Simulation summary

r2SCAN meta-GGA predicts that Co (space group Pm-3n) has an atomic volume of 11 A^3/atom. Experiment gives Co (Fm-3m) a volume of 11.13 Å³/atom (diffraction).

r2SCAN meta-GGA predicts that the V-Pd-Au compound VPd2Au (space group P4/mmm, #123) has an atomic volume of 15 A^3/atom.

MACE-MPA-0 (machine-learned potential) predicts that Li2BaSnSTeSe2 (space group Cm, #8) has an atomic volume of 29 A^3/atom.

DFT (PBEsol) predicts that Pb4Te3Se (space group Pm-3m) has an atomic volume of 32 A^3/atom.

SevenNet-0 (machine-learned potential) predicts that the Mn-Au compound MnAu5 (space group Pmmn, #59) (+1.2% biaxial strain in the (100) plane) has an atomic volume of 18 A^3/atom.

DFT-LDA gives B2 YZn (space group Pm-3m, #221) an atomic volume of 21 A^3/atom. Measurements on it find a volume of 22.56 Å³/atom (diffraction).

GFN1-xTB (tight binding) gives NbMo3S2Se6 (space group P3m1) (remark: doubtful: it relaxed to a cell whose proportions differ from the given one's by over 8%) an atomic volume of 19 A^3/atom.

r2SCAN meta-GGA gives yttrium nitride (Y4N3) (space group R-3m, #166) (at 4 GPa) an atomic volume of 17 A^3/atom.

MACE-MPA-0 (machine-learned potential) gives cobalt molybdenum arsenide (CoMoAs2) (space group P63/mmc, #194) an atomic volume of 15 A^3/atom.

BLYP predicts that InAlPAs (space group P3m1, #156) (+3% uniaxial strain along [1-100]) has an atomic volume of 27 A^3/atom.

DFT (PBEsol) predicts that cesium erbium sulfide (CsErS2) (space group R-3m, #166) has an atomic volume of 28 A^3/atom.

DFT (PBEsol) predicts that Mg4Hg3S6Se (space group R3m, #160) has an atomic volume of 24 A^3/atom.

SevenNet-0 (machine-learned potential) gives MgHg5Te6 (space group P3m1) an atomic volume of 37 A^3/atom.

BEEF-vdW predicts that the Mg-In-Sn compound Mg3InSn4 (space group Pmmm, #47) has an atomic volume of 26 A^3/atom.

PET-OMat-S+D3(BJ) (machine-learned potential) predicts that scandium gallium arsenide (ScGa6As7) (space group R3m, #160) has an atomic volume of 24 A^3/atom.

DFT (PBEsol) predicts that tribarium dinitride (space group C2/m, #12) has an atomic volume of 28 A^3/atom.

MACE-MPA-0 (machine-learned potential) predicts that elemental ruthenium (space group Fm-3m, #225) (+0.5% biaxial strain in the (111) plane) has an atomic volume of 14 A^3/atom. Experimentally, unstrained Ru (P63/mmc) has a volume of 13.55 Å³/atom (diffraction).

r2SCAN meta-GGA gives layered lithium nickel dioxide (at 8 GPa) an atomic volume of 8 A^3/atom.

r2SCAN meta-GGA gives cesium gold germanide (Cs3AuGe4) (space group Pmmn, #59) an atomic volume of 37 A^3/atom. As measured, it has a volume of 35.69 Å³/atom (diffraction).

r2SCAN meta-GGA predicts that the Cu-Ir-Zn compound Cu3IrZn8 (space group Pm-3m, #221) has an atomic volume of 16 A^3/atom.

DFT (PBEsol) predicts that calcium tantalum oxide (Ca3TaO6) (space group C2/m, #12) (+4.5% biaxial strain in the (100) plane) has an atomic volume of 14 A^3/atom.

r2SCAN+D3(BJ) gives C5H4Br2OS2 (space group C2/c, #15) (at 1 GPa) an atomic volume of 14 A^3/atom. In the lab, C5H4Br2OS2 (C2/c) at ambient pressure shows a volume of 15.00 Å³/atom (100 K, diffraction).

r2SCAN meta-GGA predicts that Ni3Al (space group I4/mmm) has an atomic volume of 11 A^3/atom.

HISS gives Hf3PN (space group Cmcm, #63) an atomic volume of 15 A^3/atom.

MACE-MPA-0 (machine-learned potential) predicts that AgCu2AsSe4 (space group P-42m, #111) has an atomic volume of 26 A^3/atom.

SevenNet-l3i5+D3(BJ) (machine-learned potential) gives dicalcium germanate (space group I4/mmm, #139) (at 16 GPa) an atomic volume of 11 A^3/atom. Experiment gives Ca2GeO4 (Pnma) at ambient pressure a volume of 14.46 Å³/atom (295 K, diffraction).

r2SCAN meta-GGA predicts that NpPd2Si2 (space group I4/mmm) (+3.6% biaxial strain in the (110) plane) (remark: not the ground state) has an atomic volume of 18 A^3/atom.

GAM gives Ca2CdPBi (space group Cmc21, #36) (-1.5% uniaxial strain along [100]) an atomic volume of 28 A^3/atom.

DFT (PBEsol) gives the Co-Ni-Ag compound CoNiAg (space group P3m1, #156) an atomic volume of 13 A^3/atom.

HSE06 hybrid DFT gives hafnium cobalt selenide (Hf6CoSe2) (space group P-62m, #189) (+1.6% uniaxial strain along [1-100]) an atomic volume of 19 A^3/atom.

r2SCAN meta-GGA predicts that the Sc-Ru-Zn compound Sc3Ru2Zn4 (space group C2/m, #12) has an atomic volume of 17 A^3/atom.

PET-OMat-S (machine-learned potential) predicts that Al2B4As3PSb2 (space group Cm) has an atomic volume of 18 A^3/atom.